Calculated properties

| Compound | Space group | Case | Method | Result | lab value |
|---|---|---|---|---|---|
| Mg2ZrN2 | P-3m1 | - | PET-OMAD-S (machine-learned potential) | shear modulus (Hill average) 40.91 GPa; Young's modulus (Hill average) 108.4 GPa; elastic constant C11 269.4 GPa; elastic constant C12 59.42 GPa; elastic constant C13 32.48 GPa; elastic constant C33 170.2 GPa | - |
| CuHg2AlS4 | I-42m | - | PET-OMat-S+D3(BJ) (machine-learned potential) | shear modulus (Hill average) 22.06 GPa; Young's modulus (Hill average) 59.91 GPa; elastic constant C11 87.79 GPa; elastic constant C12 58.76 GPa; elastic constant C13 62.05 GPa; elastic constant C33 92.04 GPa | - |
| KCe$_2$FeO$_6$ | R-3, No. 148 | - | DFT (r2SCAN) | shear modulus (Hill average) 35.29 GPa; Young's modulus (Hill average) 90.29 GPa; elastic constant C11 174.3 GPa; elastic constant C12 85.18 GPa; elastic constant C13 7.64 GPa; elastic constant C33 109.1 GPa | - |
| TiIrCo$_4$ | F-43m, No. 216 | - | MACE-MPA-0 (machine-learned potential) | shear modulus (Hill average) 89.98 GPa; Young's modulus (Hill average) 236.0 GPa; elastic constant C11 325.8 GPa; elastic constant C12 150.5 GPa; elastic constant C44 91.58 GPa; Poisson's ratio (Hill average) 0.312 | - |
| CaGeF4 | Amm2 | - | DFT-PBEsol | shear modulus (Hill average) 28.44 GPa; Young's modulus (Hill average) 74.21 GPa; Poisson's ratio (Hill average) 0.305; longitudinal speed of sound in a polycrystal 5.174 km/s; transverse speed of sound in a polycrystal 2.743 km/s | - |
| tetragonal NaK$_{2}$OBr | P4/mmm | - | GAM | shear modulus (Hill average) 15.14 GPa; Young's modulus (Hill average) 37.05 GPa; elastic constant C11 42.94 GPa; elastic constant C12 9.16 GPa; elastic constant C13 10.89 GPa | - |
| δ′-NbN | - | pressurized to 5 GPa | PET-OMAD-S (machine-learned potential) | shear modulus (Hill average) 179.4 GPa; Young's modulus (Hill average) 452.5 GPa; elastic constant C11 535.5 GPa; elastic constant C12 214.2 GPa; elastic constant C13 196.8 GPa; elastic constant C33 555.7 GPa | NbN (hexagonal epsilon, P63/mmc) at ambient pressure: shear modulus 201 GPa (ceramic, 300 K, ultrasonic measurements); NbN (hexagonal) at ambient pressure: Young's modulus 480 GPa |
| ZnCd$_5$Se$_2$Te$_4$ | P3m1, No. 156 | - | DFT-PBEsol | shear modulus (Hill average) 15.12 GPa; Young's modulus (Hill average) 40.80 GPa; elastic constant C11 65.66 GPa; elastic constant C12 36.48 GPa; elastic constant C13 30.92 GPa | - |
| Al$_4$NAs$_2$P | I-4, No. 82 | - | DFT (LDA) | shear modulus (Hill average) 54.29 GPa; Young's modulus (Hill average) 137.8 GPa; elastic constant C11 148.9 GPa; elastic constant C12 74.68 GPa; elastic constant C13 76.48 GPa | - |
| LaZr$_3$N$_4$ | Pm-3m, No. 221 | - | PET-OMAD-S (machine-learned potential) | shear modulus (Hill average) 98.58 GPa; Young's modulus (Hill average) 253.9 GPa; elastic constant C11 398.7 GPa; elastic constant C12 100.1 GPa; elastic constant C44 74.21 GPa; Poisson's ratio (Hill average) 0.288 | - |
| MgCd$_5$ZnTe$_7$ | R3m, No. 160 | - | MACE-MPA-0 (machine-learned potential) | shear modulus (Hill average) 12.43 GPa; Young's modulus (Hill average) 33.27 GPa; elastic constant C11 54.51 GPa; elastic constant C12 25.86 GPa; elastic constant C13 21.87 GPa; elastic constant C33 61.33 GPa | - |
| TiPtSi | F-43m, No. 216 | - | PET-OMAD-S (machine-learned potential) | shear modulus (Hill average) 68.31 GPa; Young's modulus (Hill average) 181.8 GPa; energy relative to the Pnma structure 91.04 meV/atom; Poisson's ratio (Hill average) 0.331; longitudinal speed of sound in a polycrystal 5.471 km/s; transverse speed of sound in a polycrystal 2.750 km/s | - |
| SrVNO$_2$ | P4mm, No. 99 | - | PET-OMAD-S (machine-learned potential) | shear modulus (Hill average) 60.53 GPa; Young's modulus (Hill average) 151.6 GPa; highest zone-centre vibration of the computed cell 992.0 cm⁻¹; Poisson's ratio (Hill average) 0.252 | - |
| SrGeN2 | I-42d | - | PET-OMat-S+D3(BJ) (machine-learned potential) | shear modulus (Hill average) 57.31 GPa; Young's modulus (Hill average) 147.5 GPa; elastic constant C11 270.5 GPa; elastic constant C12 64.74 GPa; elastic constant C13 80.18 GPa; elastic constant C33 118.9 GPa | - |
| SrMg$_2$BiSb | Cmcm, No. 63 | - | PBEsol+D3(BJ) | shear modulus (Hill average) 12.10 GPa; Young's modulus (Hill average) 33.08 GPa; highest zone-centre vibration of the computed cell 307.9 cm⁻¹; Poisson's ratio (Hill average) 0.367; longitudinal speed of sound in a polycrystal 3.212 km/s; transverse speed of sound in a polycrystal 1.471 km/s | - |
| BaAu2SiSe4 | I222 | - | PET-MAD-S 1.6 (machine-learned potential) | shear modulus (Hill average) 11.14 GPa; Young's modulus (Hill average) 30.10 GPa; Poisson's ratio (Hill average) 0.351; longitudinal speed of sound in a polycrystal 2.709 km/s; transverse speed of sound in a polycrystal 1.296 km/s; elastic Debye temperature 143.9 K | - |